{"compound": "rhombohedral C₂UZr", "space_group": "R3̄m, rhombohedral", "method": "GGA-PBEsol", "magnetic moment per atom [μB per atom]": 0.00}
{"compound": "rhombohedral CrO₃Sc", "space_group": "R3̄, rhombohedral", "method": "r²SCAN", "mass per unit volume [g/cm³]": 4.51, "energy relative to competing phases [meV per atom]": 54, "atomisation energy per atom [eV/atom]": 6.30}
{"compound": "monoclinic AlGa₂Te₃", "space_group": "C2/m, monoclinic", "method": "r²SCAN+rVV10", "magnetic moment per atom [μB per atom]": 0.00}
{"compound": "orthorhombic LiNaTe", "space_group": "Pnma, orthorhombic", "method": "r²SCAN", "remark": "no self-trapped carrier was found", "STH binding energy [eV]": 0.00}
{"compound": "pyrochlore Ir₂O₇Y₂", "method": "r²SCAN", "mean atomic volume [Å³ per atom]": 11.9}
{"compound": "Sc15RuGe32", "space_group": "Cm", "method": "r²SCAN", "mass per unit volume [g/cm³]": 5.90, "energy relative to competing phases [meV per atom]": 56, "atomisation energy per atom [eV/atom]": 4.50, "Fermi-level density of states [per eV per atom]": 0.35}
{"compound": "trigonal MgTe₅Zn₄", "space_group": "P3m1, trigonal", "method": "G0W0@r²SCAN (with r²SCAN's spin-orbit coupling added)", "calculated direct QP gap (G₀W₀+SOC) [eV]": 2.36, "calculated energy difference between the lowest direct and fundamental quasiparticle gaps (G₀W₀ including spin–orbit coupling) [eV]": 0.00}
{"compound": "orthorhombic AsTeY", "space_group": "Pnma, orthorhombic", "method": "evGW0", "calculated energy gap [eV]": 0.61}
{"compound": "Bi2In2Te5", "space_group": "P-3m1", "system": "(0001) surface", "method": "rev-vdW-DF2", "work function Φ [eV]": 5.10}
{"compound": "cubic AgPdSc₂", "space_group": "Fm3̄m, cubic", "method": "r²SCAN", "magnetic moment per atom [μB per atom]": 0.00}
{"compound": "tetragonal B₂Fe₅Ge", "space_group": "I4/mcm, tetragonal", "system": "double counting: fixed, kelvin: 600", "method": "r²SCAN+DMFT at 600 K with a fixed double counting", "magnetic-ion share of the DMFT DOS at the gap edge where that share is smaller (0 if gapless or if a wide band sets the gap) [%]": 0.00}
{"compound": "Sc15MgC8", "space_group": "P3m1", "method": "r²SCAN", "highest magnetic moment on any atom [μB]": 0.11, "magnetisation μ0M [T]": 0.03, "magnitude of the spin polarisation of the Fermi-level density of states [%]": 33}
{"compound": "tetragonal Mo₈O₁₀Zn", "space_group": "I4₁md, tetragonal", "method": "r²SCAN+rVV10", "rigidity modulus [GPa]": 95, "elastic modulus [GPa]": 251}
{"compound": "monoclinic Sb₃Se₆Y", "space_group": "P2₁/m, monoclinic", "method": "DD-r²SCANH with spin-orbit coupling", "offset of the lowest direct gap above the band gap computed with DD-r²SCANH [eV]": 0.00}
{"compound": "hexagonal InO₃Y", "space_group": "P6₃cm, hexagonal", "method": "r²SCAN", "mean atomic volume [Å³ per atom]": 14.0, "observed": "volume 13.86 Å³/atom (diffraction)"}
{"compound": "cubic La₆Pd₁₃Zn₄", "space_group": "Im3̄m, cubic", "method": "r²SCAN", "magnetic moment per atom [μB per atom]": 0.00}
{"compound": "orthorhombic AuSeY₂", "space_group": "Cmcm, orthorhombic", "method": "r²SCAN", "magnetic moment per atom [μB per atom]": 0.00}
{"compound": "trigonal F₆Mg₂Sn", "space_group": "P3̄1m, trigonal", "method": "HSE", "calculated minimum direct energy gap [eV]": 5.73, "mass per unit volume [g/cm³]": 3.77, "energy relative to competing phases [meV per atom]": 50}
{"compound": "cubic B₁₂Ce", "space_group": "Fm3̄m, cubic", "system": "(331)-oriented surface", "method": "r²SCAN", "work function Φ [eV]": 3.83}
{"compound": "GdScO3", "space_group": "Pnma", "method": "HSE", "calculated minimum direct energy gap [eV]": 6.22, "mass per unit volume [g/cm³]": 6.65, "energy relative to competing phases [meV per atom]": 8, "observed": "density 6.638 g/cm³ (perovskite, from unit-cell volume)"}
{"compound": "ullmannite-type PdSSb", "space_group": "P2₁3, cubic", "method": "HSE", "calculated energy gap [eV]": 0.00}
{"compound": "orthorhombic CoSi₃₁Y₁₆", "space_group": "Fmm2, orthorhombic", "method": "r²SCAN", "rigidity modulus [GPa]": 34, "elastic modulus [GPa]": 91}
{"compound": "NiGa15Si16O48", "space_group": "P31m", "method": "r²SCAN", "rigidity modulus [GPa]": 77, "elastic modulus [GPa]": 198}
{"compound": "triclinic CaO₄₀Si₈Zn₁₅", "space_group": "P1, triclinic", "system": "(111)-oriented surface", "method": "r²SCAN", "remark": "may be polar", "specific surface energy [J m⁻²]": 1.03}